GGA-PBE gives Nb2Sr4O9 in P-3m1, #164 a calculated band gap of 3.02 eV.
GW (G0W0 from PBE) gives w-AlN (+1.5% shear strain between [0001] and [1-100]) a calculated smallest direct gap of 5.776 eV. Experimentally, unstrained AlN (adamantine, P63mc) has a band gap of 6.2 eV (300 K).
r²SCAN gives Al2TaZr3C2 in P3m1, #156 (+1.5% uniaxial strain along [0001], other dimensions held) a density of states within about 0.2 eV of the Fermi level of 0.340 states/eV per atom, an energy relative to the unstrained cell of 2.759 meV/atom and a uniaxial stress, positive in tension of 3.620 GPa.
SevenNet-l3i5 (machine-learned potential) gives SnPbBi2O6 in P4/mmm, #123 (remark: without LO-TO splitting) a highest zone-center phonon of 610 cm⁻¹.
GGA-PBEsol predicts that GaB2N2P in P3m1 (on the lattice of AlB2N2P) has an electron effective mass of 0.42 electron masses.
GGA-PBE gives Pb2TlCsF6 in R3, #146 (+1% biaxial strain in the (0001) plane) a volume of 22.7 Å³ per atom.
PET-OMat-S (machine-learned potential) predicts that InAgPdFe in F-43m, #216 (at 4 GPa) (remark: without LO-TO splitting) has a highest zone-center phonon of 177 cm⁻¹.
LAK predicts that MoCrO6 in P4/mmm, #123 (remark: doubtful) has a largest spin moment on one atom of 1.558 μB.
GGA-PBE gives a sheet of Mo2WS4TeSe (+3% biaxial strain in its plane) a calculated smallest direct gap of 1.361 eV.
GGA-PBE predicts that AgAuNb2Sc2 in P1, #1 (P1 order) has a calculated band gap of 0.00 eV.
GGA-PBEsol gives AuNiPdGe in P3m1 (remark: doubtful) a mean Fermi velocity of 3.627 10⁵ m/s.
LAK predicts that WNi in R-3m (remark: doubtful: it includes the strain energy of another functional's geometry) has a formation energy of 0.40 eV per atom.
SevenNet-l3i5 (machine-learned potential) predicts that GaScN2 in P-4m2, #115 has a volume of 13.3 Å³ per atom.
optB88-vdW gives SrBaP4O12 in P2/m, #10 (+0.75% shear strain between [100] and [010]) an energy relative to the unstrained cell of 0.239 meV/atom and a shear stress of 0.874 GPa.
PBE+D3(BJ) gives ReWSe4 in Pm, #6 a mean distance from the Se site to its 3 nearest neighbours of 2.550 Å.
PW91 predicts that MoTiN2 in P3m1, #156 has a density of states within about 0.2 eV of the Fermi level of 0.537 states/eV per atom, a spin polarisation near the Fermi level of -7.19 % and a largest spin moment on one atom of 0.209 μB.
GGA-PBE predicts that VWO4 in I-4m2, #119 (started as I-4m2) has a lattice constant a of 3.912 Å, a lattice constant c of 9.566 Å, a density of 6.778 g/cm³, a mean distance to the nearest neighbour of 1.966 Å and a shortest distance from W to another atom of 1.947 Å.
BLYP gives TiWSi2 in Pmc21, #26 (-1.5% uniaxial strain along [010]) a density of states within about 0.2 eV of the Fermi level of 0.723 states/eV per atom.
rev-vdW-DF2 gives AlCu2Ag in F-43m, #216 a formation energy of -0.06 eV per atom.
GGA-PBEsol predicts that Zr3GeO8 in I-42m, #121 has a hole mass (harmonic mean over directions) of 1.892 m_e.
SCAN gives B3 BeTe (remark: without LO-TO splitting) a highest zone-center phonon of 468 cm⁻¹. Experiment gives BeTe (F-43m) a highest zone-centre phonon of 461 cm⁻¹ (film, Raman scattering).
HSE06@PBE predicts that CO2 in P6222, #180 has a calculated band gap of 8.64 eV.
vdW-DF-cx gives Al5PAs4 in R3m, #160 (+0.5% biaxial strain in the (0001) plane) an electron effective mass of 0.32 electron masses.
LDA gives Ta2PtP3F3 in Cm, #8 a calculated smallest direct gap of 0.646 eV.